Formula & Symmetry & Case & experiment & Method & Remark & Result \\
\hline
Cs$_2$Rh$_2$NiS$_4$ & Cmme & -2.4% biaxial strain parallel to (001) & - & hybrid DFT (HSE06) & - & a-axis lattice constant 9.720 Å; b-axis lattice constant 14.85 Å; c 6.209 Å; D$_{calc}$ 4.882 g/cm^3; nearest-neighbor distance averaged over all atoms 2.482 Å; min. Cs–1NN distance 3.302 Å \\
Ti$_5$Co$_7$ & P$\bar{3}$m1 & - & - & DFT (PBEsol) & - & a-axis lattice constant 4.756 Å; c 7.486 Å; D$_{calc}$ 7.381 g/cm^3; nearest-neighbor distance averaged over all atoms 2.433 Å \\
Pd3Pt2Ni3 & R3m & at 4 GPa & - & DFT (PBEsol) & - & a-axis lattice constant 2.675 Å; c 50.82 Å; D$_{calc}$ 14.01 g/cm^3; nearest-neighbor distance averaged over all atoms 2.581 Å; min. Pt–1NN distance 2.570 Å; longest Pt bond length in the first coordination shell 2.785 Å \\
IrNiCu$_2$ & C2/m & -2% biaxial strain parallel to (100) & - & DFT (r2SCAN) & - & a-axis lattice constant 8.730 Å; b-axis lattice constant 2.515 Å; c 4.346 Å; D$_{calc}$ 13.40 g/cm^3; nearest-neighbor distance averaged over all atoms 2.492 Å; min. Ni–1NN distance 2.510 Å \\
GeSi$_6$C & Amm2 & - & - & DFT (r2SCAN) & - & a-axis lattice constant 3.667 Å; b-axis lattice constant 7.397 Å; c 10.43 Å; D$_{calc}$ 2.972 g/cm^3; nearest-neighbor distance averaged over all atoms 2.147 Å \\
Pb$_5$Cd$_2$Se$_2$Te$_5$ & R3m & - & - & DFT (r2SCAN) & - & a-axis lattice constant 4.458 Å; c 76.30 Å; D$_{calc}$ 7.803 g/cm^3; nearest-neighbor distance averaged over all atoms 3.108 Å \\
Sc3IrO6 & R-3 & +1% biaxial strain in the (0001) plane & - & DFT (r2SCAN) & - & a-axis lattice constant 8.969 Å; c 10.27 Å; D$_{calc}$ 5.893 g/cm^3; nearest-neighbor distance averaged over all atoms 2.066 Å; min. Ir–1NN distance 2.062 Å; longest Ir bond length in the first coordination shell 2.097 Å \\
α-PbO & - & [110] axis strained uniaxially by +1% & unstrained PbO (P4/nmm): a = 3.967, c = 4.994 Å (30 K, diffraction); unstrained PbO (red, tetragonal (litharge), P4/nmm): density 9.34 g/cm³ (303 K) & r2SCAN+rVV10 & - & a-axis lattice constant 3.999 Å; c 4.969 Å; D$_{calc}$ 9.327 g/cm^3; nearest-neighbor distance averaged over all atoms 2.320 Å; min. Pb–1NN distance 2.320 Å; longest Pb bond length in the first coordination shell 2.320 Å \\
Sc6Se5 & C2/m & - & - & DFT (PBEsol) & - & a-axis lattice constant 6.523 Å; b-axis lattice constant 11.27 Å; c 6.535 Å; D$_{calc}$ 4.872 g/cm^3; nearest-neighbor distance averaged over all atoms 2.642 Å; β angle of the conventional unit cell 109.5 ° \\
FeS & P$\bar{6}$m2 & at 3 GPa & FeS (troilite, P-62c) at ambient pressure: density 4.83 g/cm³ (298 K, X-ray cell volume) & DFT (PBEsol) & not the ground state & a-axis lattice constant 3.130 Å; D$_{calc}$ 5.903 g/cm^3; nearest-neighbor distance averaged over all atoms 2.321 Å; min. Fe–1NN distance 2.321 Å; longest Fe bond length in the first coordination shell 2.321 Å; relative volume change -2.849 % \\
RuO$_4$ & C2/c & [100] axis strained uniaxially by +0.75% & unstrained RuO4 (monoclinic, C2/c): density 3.29 g/cm³ (298 K) & r2SCAN+D3(BJ) & - & a-axis lattice constant 9.212 Å; b-axis lattice constant 4.302 Å; c 8.266 Å; D$_{calc}$ 3.750 g/cm^3; nearest-neighbor distance averaged over all atoms 1.688 Å; min. Ru–1NN distance 1.688 Å \\
Ta$_5$Mn$_4$Co & P4/mmm & - & - & DFT (PBEsol) & - & a-axis lattice constant 3.027 Å; c 15.15 Å; D$_{calc}$ 14.15 g/cm^3; nearest-neighbor distance averaged over all atoms 2.616 Å \\
WCo2Ni & P4/mmm & - & - & DFT (r2SCAN) & - & a-axis lattice constant 3.625 Å; c 3.470 Å; D$_{calc}$ 13.13 g/cm^3; nearest-neighbor distance averaged over all atoms 2.509 Å; min. Ni–1NN distance 2.509 Å; longest Ni bond length in the first coordination shell 2.563 Å \\
V$_5$Te$_8$ & C2/m & - & - & DFT (PBEsol) & - & a-axis lattice constant 12.21 Å; b-axis lattice constant 7.690 Å; c 8.824 Å; D$_{calc}$ 6.989 g/cm^3; nearest-neighbor distance averaged over all atoms 2.658 Å; β angle of the conventional unit cell 133.0 ° \\
W$_4$Mo$_3$ & R$\bar{3}$m & +2.4% biaxial strain parallel to (0001) & - & DFT (r2SCAN) & - & a-axis lattice constant 4.579 Å; c 18.79 Å; D$_{calc}$ 14.94 g/cm^3; nearest-neighbor distance averaged over all atoms 2.685 Å; min. Mo–1NN distance 2.685 Å; longest Mo bond length in the first coordination shell 2.791 Å \\
Mn$_3$Fe$_2$Ni$_2$ & Imm2 & at 10 GPa & - & DFT (PBEsol) & doubtful & a-axis lattice constant 2.400 Å; b-axis lattice constant 3.461 Å; c 16.93 Å; D$_{calc}$ 9.305 g/cm^3; nearest-neighbor distance averaged over all atoms 2.388 Å; min. Ni–1NN distance 2.379 Å \\
TaCo$_4$Al$_5$ & P4/mmm & -0.5% biaxial strain parallel to (001) & - & DFT (r2SCAN) & - & a-axis lattice constant 2.814 Å; c 15.43 Å; D$_{calc}$ 7.497 g/cm^3; nearest-neighbor distance averaged over all atoms 2.478 Å; min. Al–1NN distance 2.440 Å; longest Al bond length in the first coordination shell 2.447 Å \\
Ba$_2$ScBiN$_6$ & P4/mmm & - & - & DFT (r2SCAN) & - & a-axis lattice constant 4.340 Å; c 8.570 Å; D$_{calc}$ 6.302 g/cm^3; nearest-neighbor distance averaged over all atoms 2.325 Å; min. Sc–1NN distance 2.126 Å; longest Sc bond length in the first coordination shell 2.170 Å \\
Fe$_7$Ir & I4/mmm & - & - & DFT (PBEsol) & - & a-axis lattice constant 4.020 Å; c 11.44 Å; D$_{calc}$ 10.48 g/cm^3; nearest-neighbor distance averaged over all atoms 2.452 Å \\
Sc$_3$Cu$_4$ & I4/mmm & -1.6% biaxial strain parallel to (001) & - & DFT (r2SCAN) & - & a-axis lattice constant 3.240 Å; c 21.41 Å; D$_{calc}$ 5.750 g/cm^3; nearest-neighbor distance averaged over all atoms 2.656 Å; min. Sc–1NN distance 2.715 Å; longest Sc bond length in the first coordination shell 2.749 Å \\
Y$_5$Ge$_2$O$_{12}$ & C2/m & [100] axis strained uniaxially by -1.2% & - & DFT (r2SCAN) & - & a-axis lattice constant 12.09 Å; b-axis lattice constant 5.756 Å; c 7.220 Å; D$_{calc}$ 5.397 g/cm^3; nearest-neighbor distance averaged over all atoms 2.071 Å; min. Y–1NN distance 2.258 Å \\
ordered CsLaTe$_{0.5}$Se$_{1.5}$ & P3m1 & +3% biaxial strain parallel to (11$\bar{2}$0) & - & hybrid DFT (HSE06) & - & a-axis lattice constant 4.619 Å; c 17.52 Å; D$_{calc}$ 4.775 g/cm^3; nearest-neighbor distance averaged over all atoms 3.250 Å; min. Te–1NN distance 3.233 Å; longest Te bond length in the first coordination shell 3.264 Å \\
RbMgCrCl$_6$ & P312 & spins antiparallel between neighbouring (0001) planes & - & DFT (r2SCAN) & - & a-axis lattice constant 6.294 Å; c 7.385 Å; D$_{calc}$ 2.454 g/cm^3; nearest-neighbor distance averaged over all atoms 2.476 Å \\
AgCuAu$_2$Sn$_2$ & Immm & - & - & DFT (r2SCAN) & - & a-axis lattice constant 4.033 Å; b-axis lattice constant 4.220 Å; c 13.55 Å; D$_{calc}$ 11.56 g/cm^3; nearest-neighbor distance averaged over all atoms 2.748 Å; min. Cu–1NN distance 2.735 Å \\
Ba$_2$TlPCl$_2$ & P$\bar{6}$m2 & +1.5% biaxial strain parallel to (0001) & - & DFT (r2SCAN) & - & a-axis lattice constant 4.565 Å; c 11.82 Å; D$_{calc}$ 4.522 g/cm^3; nearest-neighbor distance averaged over all atoms 3.236 Å; min. Ba–1NN distance 3.187 Å; longest Ba bond length in the first coordination shell 3.583 Å \\
In3BN4 & R-3m & at 6 GPa & - & DFT (PBEsol) & - & a-axis lattice constant 3.080 Å; c 30.60 Å; D$_{calc}$ 8.148 g/cm^3; nearest-neighbor distance averaged over all atoms 2.154 Å; N-site bond distance averaged over the first neighbor shell 2.165 Å \\
HfCoNiSi$_3$ & R3m & +1% biaxial strain parallel to (0001) & - & DFT (r2SCAN) & - & a-axis lattice constant 3.900 Å; c 19.86 Å; D$_{calc}$ 7.240 g/cm^3; nearest-neighbor distance averaged over all atoms 2.351 Å; min. Co–1NN distance 2.331 Å; longest Co bond length in the first coordination shell 2.530 Å \\
UFeGa & P$\bar{6}$2m & [0001] axis strained uniaxially by +0.8% & unstrained UFeGa (Fe2P type, P-62m): a = 6.731 Å & DFT (PBEsol) & - & a-axis lattice constant 6.411 Å; c 3.947 Å; D$_{calc}$ 12.89 g/cm^3; nearest-neighbor distance averaged over all atoms 2.569 Å; min. Fe–1NN distance 2.488 Å; longest Fe bond length in the first coordination shell 2.749 Å \\
As$_8$Te$_3$ & R$\bar{3}$m & -1.5% biaxial strain parallel to (0001) & - & r2SCAN+D3(BJ) & - & a-axis lattice constant 3.824 Å; c 62.65 Å; D$_{calc}$ 6.166 g/cm^3; nearest-neighbor distance averaged over all atoms 2.659 Å; min. Te–1NN distance 2.766 Å; longest Te bond length in the first coordination shell 2.932 Å \\
C$_6$H$_{14}$N$_2$ & P2$_1$/c & - & - & HSE06+D3 & - & a-axis lattice constant 5.736 Å; b-axis lattice constant 10.79 Å; c 5.474 Å; D$_{calc}$ 1.132 g/cm^3; nearest-neighbor distance averaged over all atoms 1.128 Å; β angle of the conventional unit cell 98.66 ° \\
ZrTiS4 & P2/m & -3% biaxial strain in the (100) plane & - & HSE06+D3 & - & a-axis lattice constant 5.960 Å; b-axis lattice constant 3.424 Å; c 5.932 Å; D$_{calc}$ 3.667 g/cm^3; nearest-neighbor distance averaged over all atoms 2.426 Å; min. Ti–1NN distance 2.407 Å \\
Ba2CuAg3O4 & C2/m & -1.2% biaxial strain in the (001) plane & - & DFT (r2SCAN) & - & a-axis lattice constant 11.77 Å; b-axis lattice constant 5.857 Å; c 5.756 Å; D$_{calc}$ 6.757 g/cm^3; nearest-neighbor distance averaged over all atoms 2.091 Å; min. Ba–1NN distance 2.536 Å \\